Simulation summary

Q: What does r²SCAN give for LaTh₂FeSb₆ in C222, orthorhombic?
A: The average volume per atom is 28.5 Å³/atom.

Task: estimate the HSE06 result for cesium iodide (CsI) in P6₃/mmc, hexagonal.
Answer: computed smallest direct gap 4.66 eV
As measured, CsI (Pm-3m) has a band gap of 6.2 eV.

Q: What does r2SCAN+U give for V₂MoO₆ in P4₂/mnm, tetragonal?
A: The theoretical density is 5.22 g/cm³, the energy above the convex hull of competing phases is 5 meV per atom and the N(EF) is 0.17 per eV per atom.

Task: estimate the HSE06 result for BaSeS in Cc, monoclinic.
Answer: computed bandgap energy 2.16 eV

Task: estimate the r²SCAN result for CuFe₃O₆ in R-3, rhombohedral.
Answer: average volume per atom 9.8 Å³/atom

Task: estimate the r²SCAN result for AgTaS₃ in Cmcm, orthorhombic.
Answer: theoretical density 6.86 g/cm³, energy above the convex hull of competing phases 0 meV per atom and cohesive energy 4.74 eV/atom
In the lab, AgTaS3 (phase not stated) shows a density of 6.82 g/cm³ (orthorhombic, layered).

Task: estimate the r2SCAN+U result for FeVO4 in Cmmm.
Answer: theoretical density 4.03 g/cm³
In the lab, FeVO4 (P-1) shows a density of 3.68 g/cm³.

Q: What does DD-r2SCANH with spin-orbit coupling give for potassium lutetium tetrafluoride (KLuF₄) in P2₁/m, monoclinic?
A: The Eg^dir − Eg (DD-r2SCANH) is 0.10 eV.

Q: What does HSE06 give for RbAu₂NbTe₄ in P2, monoclinic (without spin polarization)?
A: The average volume per atom is 37.4 Å³/atom.

Task: estimate the r²SCAN result for YSc₃S₆ in C2/m, monoclinic.
Answer: average volume per atom 22.8 Å³/atom

Q: What does r2SCAN+rVV10 give for LiNbN2 in P2/m?
A: The formation enthalpy is -1.08 eV/atom.

Task: estimate the r²SCAN result for NaGaSi2O6 in P2 (no spin).
Answer: formation enthalpy -2.64 eV/atom

Q: What does r²SCAN give for Na₆UMg₂P in Pmmn, orthorhombic (remark: the magnetic order is undecided)?
A: The net spin moment is 0.30 Bohr magnetons per atom.

Q: What does HSE06 give for MgHfN2 in I41/amd?
A: The formation enthalpy is -1.54 eV/atom.

Task: estimate the r²SCAN result for W₂Pt₆In₂P in P4/mmm, tetragonal.
Answer: theoretical density 16.78 g/cm³, energy above the convex hull of competing phases 461 meV per atom, cohesive energy 5.32 eV/atom and N(EF) 0.65 per eV per atom

Q: What does r²SCAN give for LiEuS₂ in R-3m, rhombohedral?
A: The shear elastic modulus is 23 GPa and the modulus of elasticity is 59 GPa.